Calculations on MgZnCo4O8 (space group F-43m) with PBEsol+U yield a volume of 9.2 Å^3/atom. Calculations on Pt2LaZn (space group P4/mmm) with DFT (PBE) yield a mean density of states in a window of roughly ±0.2 eV centred on EF of 0.404 states/eV per atom, an avg. Fermi velocity vF of 6.175 10⁵ m/s, a GH of 24.58 GPa, a VRH Young's modulus of 68.44 GPa, a C11 of 114.9 GPa and a C12 of 86.83 GPa. Calculations on YScN2 (space group P4/mmm) with BLYP (remark: doubtful: the gap is so narrow that the bands may be crossed or inverted) yield a calculated lowest direct bandgap of 0.113 eV. With vdW-DF, we obtain for AuInSbCl (space group R3m) (at 1.5 GPa) a volume of 28.9 Å^3/atom. With DFT (r2SCAN), we obtain for cubic PbZrO3 a volume of 14.4 Å^3/atom. Experimentally, PbZrO3 (Pbam) has a volume of 14.25 Å³/atom (300 K, diffraction). Calculations on MnZnTi2O6 (space group R3) with DFT (PBE) yield a calculated band-gap energy of 1.12 eV. Calculations on W4S7Se (space group P3m1) (under biaxial strain of +1.6% in the (0001) plane) with r2SCAN+rVV10 yield a volume of 18.9 Å^3/atom. With DFT (PBEsol), we obtain for Li2CdSiSe4 (space group I-4) (under biaxial strain of +1.2% in the (001) plane) an average electron effective mass of 0.25 m_0. With DFT (PBEsol), we obtain for Sc2SbFeO6 (space group Cm) (remark: doubtful) an average electron effective mass of 4.67 m_0. With DFT (r2SCAN), we obtain for ferrite (Fe) a volume of 11.9 Å^3/atom. Experiment gives it a volume of 11.73 Å³/atom (diffraction). With PBE+U, we obtain for Eu4YGa15 (space group R-3m) a total magnetic moment per atom of 0.00 μ_B/atom. Calculations on Ga2AlN3 (space group C2/m) with HSEsol yield a calculated band-gap energy of 2.16 eV. Experimentally, Ga2AlN3 (alloy, P63mc) has a band gap of 4.09 eV (film, photoluminescence peak). With r2SCAN+rVV10, we obtain for WPt (space group P4/nmm) a DOS at EF of 0.515 states/eV per atom and an avg. Fermi velocity vF of 5.992 10⁵ m/s. Calculations on Ag (space group Fm-3m) with PBE+D3(BJ) yield a volume of 16.9 Å^3/atom. In experiments on it, the volume is 17.05 Å³/atom (293 K, diffraction). Calculations on BaAlBO3F2 (space group P-62c) (+1.5% uniaxial deformation along [0001], cell otherwise fixed) with DFT (r2SCAN) yield an E(ε) − E(0) of 0.448 meV atom⁻¹ and a uniaxial stress (+ tensile, − compressive) of 1.438 GPa. With hybrid DFT (HSE06), we obtain for Sb2SeTe2 (space group R3m) (+1% uniaxial strain along [1-100], other dimensions held) a calculated band-gap energy of 0.30 eV. When unstrained Sb2SeTe2 (alloy, R-3m) is measured, the band gap is 0.42 eV (98 K, FTIR). With DFT (PBE), we obtain for In2GaAlO6 (space group R3) an a-axis lattice constant of 5.257 Å, a lattice parameter c of 13.78 Å, a crystallographic density Dx of 6.377 g/cm3 and a mean nearest-neighbour distance of 1.974 Å. Calculations on Mg2PbBiBr3 (space group P4/mmm) with rSCAN yield a mean density of states in a window of roughly ±0.2 eV centred on EF of 0.113 states/eV per atom. With DFT (PBEsol), we obtain for TaNbC (space group P2/m) a mean density of states in a window of roughly ±0.4 eV centred on EF of 0.397 states/eV per atom. With DFT (PBE), we obtain for SrCaC2O6 (space group Pmc21) (+0.75% biaxial strain in the (001) plane) an average electron effective mass of 1.20 m_0. Calculations on BiRuO3 (space group R3m) with DFT (PBE) yield a volume of 13.4 Å^3/atom. With DFT (PBEsol), we obtain for RhAg4 (space group I4/m) a mean density of states in a window of roughly ±0.4 eV centred on EF of 0.569 states/eV per atom. Calculations on Sc4Al3N7 (space group R-3m) (-4.5% biaxial strain in (0001), no Poisson relaxation) with DFT (r2SCAN) yield an average electron effective mass of 0.35 m_0. Calculations on Ti3TaCo12 (space group R-3m) (under biaxial strain of +2.4% in the (0001) plane) with DFT (PBE) yield a mean density of states in a window of roughly ±0.4 eV centred on EF of 1.248 states/eV per atom.